Simulation summary

[GGA-PBEsol] trigonal NbS2Te2W (space group P3m1, No. 156): near-Fermi-level density of states (DOS, window half-width ≈ 0.2 eV) = 0.631 states/eV per atom
[PBE+D3(BJ)] tetragonal sodium iodide (space group I4_1/amd, No. 141): average high-frequency dielectric constant = 3.390, mean long-wavelength refractive index = 1.841, birefringence (n_e − n_o) = -0.001; vs measured: NaI (Fm-3m): refractive index 1.85 (single crystal); NaI (rocksalt, Fm-3m): electronic permittivity 2.98 (long-wavelength electronic)
[GGA-PBE] 2H-copper scandium oxide: lowest optical phonon frequency at Γ (imaginary shown as negative) = 52.63 1/cm
[GGA-PBEsol] AlSi2TaO8 (space group I-4m2), on the lattice of ScSi2TaO8: average electron effective mass = 1.30 m0
[optB88-vdW] GaAlAsSb (space group P3m1): bulk modulus B = 51 GPa
[r²SCAN] tetragonal AsBr6Cs2Li (space group P4/mmm, No. 123): calculated bandgap = 0.0 eV
[SCAN] Y2Au2MgSn (space group P3m1): V/N = 23 Å³ per atom
[GGA-PBE] orthorhombic HfO8SiZr2 (space group Pmm2, No. 25): calculated minimum vertical band gap = 1.627 eV
[HSE06@PBE] MgGeO3 (space group C2/m), +0.75% uniaxial strain along [100]: calculated bandgap = 4.5 eV; vs measured: unstrained MgGeO3 (Pbca): optical gap 5.68 eV (polycrystal, 295 K, diffuse reflectance)
[GGA-PBEsol] cubic SrTiO3 (space group Pm-3m), started as Pm-3m: unit-cell edge length a = 3.896 Å, mass density = 5.153 g/cm3, avg. NN distance r_NN = 2.109 Å, shortest Ti–X distance (X any atom) = 1.948 Å; vs measured: a = 3.9 Å (cubic perovskite, ceramic, 298 K, powder XRD), density 5110 kg/m³, or 5.11 g/cm³ (298 K)
[GGA-PBEsol] ZnSeO3 (space group Pbca), +2.25% uniaxial strain along [100]: V/N = 14 Å³ per atom; vs measured: unstrained ZnSeO3 (Pbca): volume 13.40 Å³/atom (diffraction)
[GGA-PBEsol] fluorite-type strontium chloride (space group Fm-3m, No. 225), +2% biaxial strain in the (001) plane: static k value = 8; vs measured: unstrained SrCl2 (Fm-3m): static permittivity 9.19 (298 K)